Calculated properties

OFR2 run on Sn7Ge4Pb [P3m1] finished: near-Fermi-level density of states (DOS, window half-width ≈ 0.4 eV) = 0.103 states/eV per atom
PBEsol run on Zr₃Sc₃Rh₄In₆ [Amm2], at p = 4 GPa finished: near-Fermi-level density of states (DOS, window half-width ≈ 0.4 eV) = 0.574 states/eV per atom
HSE06 run on In3AsSb2 [P-3m1], P3m1 order with 33% unlike pairs (remark: doubtful: a label or description may not fit the structure that was computed) finished: near-Fermi-level density of states (DOS, window half-width ≈ 0.4 eV) = 0.432 states/eV per atom
LDA run on RbReO₃Cl [P2₁/m] finished: near-Fermi-level density of states (DOS, window half-width ≈ 0.4 eV) = 0.317 states/eV per atom, largest on-site spin moment = 0.000 μ_B
r2SCAN run on HfTaNb₂Ni₄Si₈ [I4mm], AFM stacking of FM (101) layers finished: near-Fermi-level density of states (DOS, window half-width ≈ 0.4 eV) = 0.544 states/eV per atom, largest on-site spin moment = 0.147 μ_B
PBEsol run on Mn₁₄CrCo [P4/mmm] finished: near-Fermi-level density of states (DOS, window half-width ≈ 0.4 eV) = 1.435 states/eV per atom
HSE06 run on Hf5TiRh8In2 [P2/m], +2.4% biaxial strain in the (100) plane finished: near-Fermi-level density of states (DOS, window half-width ≈ 0.4 eV) = 0.457 states/eV per atom
rev-vdW-DF2 run on Ca2FeO3Cl [P4/nmm] finished: near-Fermi-level density of states (DOS, window half-width ≈ 0.4 eV) = 0.413 states/eV per atom, spin polarization near EF = -69.25 %, largest on-site spin moment = 3.377 μ_B [experimental value: ordered moment = 3.89 μB (for Fe, at 4 K, by neutron diffraction, on a powder)]
TASK run on PuIn₂ [Cmmm], +2.25% isotropic strain within the (100) plane (remark: not the ground state) finished: near-Fermi-level density of states (DOS, window half-width ≈ 0.4 eV) = 1.455 states/eV per atom, largest on-site spin moment = 5.630 μ_B
rev-vdW-DF2 run on Mo₃ReS₆Te₂ [Cm] finished: near-Fermi-level density of states (DOS, window half-width ≈ 0.4 eV) = 0.256 states/eV per atom
PBEsol run on MgV₅O₁₂ [C2], -1% uniaxial strain parallel to [100] finished: near-Fermi-level density of states (DOS, window half-width ≈ 0.4 eV) = 0.370 states/eV per atom, spin polarization near EF = 51.24 %, largest on-site spin moment = 1.383 μ_B, total energy per atom referenced to zero strain = 0.357 meV/atom, axial stress under uniaxial loading (tensile positive) = -0.861 GPa
HSE06 run on Co₅CuIn₆ [Cmmm] finished: near-Fermi-level density of states (DOS, window half-width ≈ 0.4 eV) = 0.299 states/eV per atom, spin polarization near EF = -43.74 %, largest on-site spin moment = 1.783 μ_B